Calculated properties

## SnO (space group Pca2₁, No. 29)
r2SCAN+rVV10 results
calculated electronic band gap: 1.85 eV
experiment: SnO (P4/nmm): band gap 0.7 eV

## In₃As₂Sb (space group Cmc2₁, No. 36), Pb at the In position (site 3 of 3), Pb doping level: 16.7%
r2SCAN results
unit cell dimension a: 4.467 Å
unit cell dimension b: 23.11 Å
c-axis length: 7.372 Å
average bond length at the dopant site (4 nearest neighbors): 2.859 Å
relative change in volume per atom: 3.524 %

## RhAsS (110) surface (space group P2₁3, No. 198), film 4.1 angstroms in thickness
HSE06 results
calculated minimum direct energy gap: 0.657 eV

## PtAuAg2 (space group C2/m), (010) surface, 4.2 Å film
LDA results
electron work function: 4.95 eV

## Rh₈PbGe₅Si₂ (space group Pm, No. 6), distant dopant pair
PBEsol results
near-Fermi-level density of states (DOS, window half-width ≈ 0.4 eV): 0.464 states/eV per atom
pair interaction energy (negative = attractive): -0.104 eV

## orthorhombic perovskite CaZrO₃ (001) surface, film 5.6 angstroms in thickness
r2SCAN results
conduction band minimum below the vacuum level: 1.94 eV

## alpha-cristobalite GeO2 (space group P41212)
CAM-B3LYP results
calculated maximum gap around the Fermi energy: 8.722 eV
calculated occupied-unoccupied gap: 8.722 eV
experiment: GeO2 (rutile, P42/mnm): band gap 4.68 eV

## Hf₃Ir₅B₂ (space group P4/mbm, No. 127)
optB88-vdW results
near-Fermi-level density of states (DOS, window half-width ≈ 0.4 eV): 0.317 states/eV per atom

## Zn₆Se₅Te (101̄0) surface (space group P31m, No. 157), film 18.1 angstroms in thickness
r2SCAN results
conduction band minimum below the vacuum level: 3.67 eV

## MnFe3Co (space group Imm2)
HSE06 results
remark: doubtful: it includes the strain energy of another functional's geometry
heat of formation: 0.47 eV/atom

## YAlSi (space group P-62m), (10-10) surface, 18.1 Å film
rMS-RPBEl results
near-Fermi-level density of states (DOS, window half-width ≈ 0.2 eV): 0.477 states/eV per atom

## PdNiSn4 (space group P4/mmm)
MACE-MPA-0 (machine-learned potential) results
average volume per atom: 22.5 Å3/atom

## Sn₂SiGe₅C₂ (space group Cm, No. 8)
r2SCAN results
mean nearest-neighbor distance d_NN(Si): 2.351 Å
mean nearest-neighbor distance d_NN(Ge): 2.181 Å

## Mg3Y3RhPd2 (space group P-62m)
r2SCAN results
calculated electronic band gap: 0.00 eV

## Mg₃CdB₈ (space group P6/mmm, No. 191)
HSE06 results
near-Fermi-level density of states (DOS, window half-width ≈ 0.4 eV): 0.158 states/eV per atom

## B19 VPt
TM results
calculated electronic band gap: 0.00 eV

## CaZn₂Al₂ (110) surface (space group P4/nmm, No. 129), film 8.3 angstroms in thickness
HSE06 results
remark: doubtful
near-Fermi-level density of states (DOS, window half-width ≈ 0.2 eV): 0.364 states/eV per atom

## Pt₂Cu, (0001) thin film, ~13 Å thick
HSE06 results
electron work function: 5.75 eV

## Pb₃Se₂Te (110) surface (space group P2/m, No. 10), film 3.8 angstroms in thickness
r2SCAN results
conduction band minimum below the vacuum level: 3.81 eV

## La2OS2 (space group Cmc21)
r2SCAN results
heat of formation: -2.99 eV/atom

## Cd₄ZnSTe₄ (112̄0) surface (space group R3m, No. 160), film 4.4 angstroms in thickness
vdW-DF2 results
remark: doubtful: it includes the strain energy of another functional's geometry
surface energy: 0.21 J/m^2

## In4Au3SnBi (space group P3m1), Ge substituting for In (site 4 of 4), 1 in 16
HSE06 results
near-Fermi-level density of states (DOS, window half-width ≈ 0.4 eV): 0.306 states/eV per atom

## Mg₁₄NiSn (space group P6̄m2, No. 187), neutral interstitial C atom, 32 atoms per supercell, pure elements as reference
MACE-MPA-0 (machine-learned potential) results
remark: doubtful: the cells may differ in a second way, such as a distortion that only some of them made, so their differences needn't come from the stated change
E_form: 0.93 eV

## La₈Bi₂Sb₃AsTe₂ (space group P1̄, No. 2)
r2SCAN results
crystal density: 6.659 g/cm^3
nearest-neighbor distance averaged over all atoms: 3.214 Å
unit cell dimension a: 9.216 Å
unit cell dimension b: 9.220 Å
c-axis length: 9.224 Å
average distance between As and its 6 nearest neighbours: 3.146 Å

## YPo (001) surface (space group Fm3̄m, No. 225), film 15.6 angstroms in thickness
LDA results
electron work function: 3.53 eV

## GeSi₆C (space group Amm2, No. 38), Bi at the Ge position, 1-in-4 replacement
PET-OMAD-S (machine-learned potential) results
substitutional energy: 1.72 eV

## Mo₄S₅Te₃ (space group Pm, No. 6), neutral native S interstitial, supercell size: 24 atoms
GW (G0W0@r2SCAN) results
calculated maximum gap around the Fermi energy: 0.707 eV
calculated occupied-unoccupied gap: 0.707 eV

## TaCuGe (space group Pnma, No. 62), neutral Ta antisite on the Cu site, supercell size: 24 atoms
r2SCAN results
near-Fermi-level density of states (DOS, window half-width ≈ 0.4 eV): 0.349 states/eV per atom

## NaBa3Ru2O9 (space group P63/mmc)
LDA results
remark: not the ground state; doubtful: it includes the strain energy of another functional's geometry
heat of formation: -2.32 eV/atom

## Y₃Ru₃Ga₈ (space group C2/m, No. 12), Pt at the Ru position (4-fold site), 1-in-6 replacement
HSE06 results
near-Fermi-level density of states (DOS, window half-width ≈ 0.4 eV): 0.371 states/eV per atom

## PtTe2 (space group P63mc)
SG4 results
near-Fermi-level density of states (DOS, window half-width ≈ 0.2 eV): 0.349 states/eV per atom

## CaMg8Cu4 (space group C2/m), neutral Mg vacancy (12-fold site), 26-atom cell, from the pure elements
PBEsol results
E_form: 0.89 eV